Simulation summary

Formula  Space group  Case  Theory  Remark  Result  measured
ordered Si₀.₅Ge₀.₅  P2₁  -  r2SCAN  -  bulk modulus 74 GPa  -
Sb2S3  C2/m  -1.5% uniaxial strain along [100]  SevenNet-0+D3(BJ) (machine-learned potential)  -  volume 23 Å³ per atom  unstrained Sb2S3 (Pnma): volume 24.37 Å³/atom (diffraction)
SnSe2  -  sheet  PBE  -  mean distance to the nearest neighbour 2.741 Å; height between the outermost atoms 3.188 Å; lattice constant a 3.862 Å; mean distance from the Sn site to its 6 nearest neighbours 2.741 Å  -
Ag3Al5  P4/mmm  +3% biaxial strain in the (001) plane  EAM (force field)  -  volume 17 Å³ per atom  -
ordered NiSi₀.₂₅Ge₀.₇₅  Pm  +3% equibiaxial strain in (010), other strain components zero  PBEsol  -  density of states within about 0.2 eV of the Fermi level 0.364 states/eV per atom  -
Sr₂RuO₂S₂  I4/mmm  -  MACE-MPA-0 (machine-learned potential)  without LO-TO splitting  highest zone-center phonon frequency 347 cm⁻¹  -
Gd₂RuGa₃  P6₃/mmc  -  PBE+U  -  net magnetic moment 2.4 μB per atom  -
ScTaO₄ (scandium tantalate)  I4̄m2  -  r2SCAN  -  hole mass (harmonic mean over directions) 1.848 m_e  -
AlB2-type titanium diboride  -  +1.12% shear deformation between [0001] and [11̄00]  PBE  -  mean distance to the nearest neighbour 1.956 Å; shortest distance from Ti to its first shell of neighbours 2.367 Å; longest distance from Ti to its first shell of neighbours 2.393 Å  -
Hf₂ZrTiO₈  I4̄2m  +0.8% axial strain in the [100] direction  PBE  -  volume 11 Å³ per atom  -
Al2AsSb  R3m  +0.8% biaxial strain in the (0001) plane  PET-OMat-S+D3(BJ) (machine-learned potential)  without LO-TO splitting  highest zone-center phonon frequency 361 cm⁻¹  -
GeSi₂O₆  C222  cell parameters taken from SnSi₂O₆  r2SCAN  -  computed smallest direct gap 4.575 eV  -
Ge8S3Se4Te  Pm  +4.5% shear strain between [001] and [010]  rev-vdW-DF2  -  mean distance to the nearest neighbour 2.531 Å; shortest distance from Ge to its first shell of neighbours 2.436 Å; longest distance from Ge to its first shell of neighbours 2.808 Å  -
HfTi2NbN4  P4mm  +0.75% biaxial strain in the (100) plane  PBEsol  -  computed band gap 0.0 eV  -
LaYAl₂O₆  R32  -3% equibiaxial strain in (101̄0), other strain components zero  PBEsol  doubtful: the cells may differ in a second way, such as a distortion that only some of them made, so their differences needn't come from the stated change  shortest distance from Y to its first shell of neighbours 2.266 Å; longest distance from Y to its first shell of neighbours 2.297 Å  -
6H-SiC  P63mc  +0.5% uniaxial strain along [11-20]  GFN1-xTB (tight binding)  -  volume 11 Å³ per atom  unstrained SiC (6-layer polytype, P63mc): volume 10.36 Å³/atom (diffraction)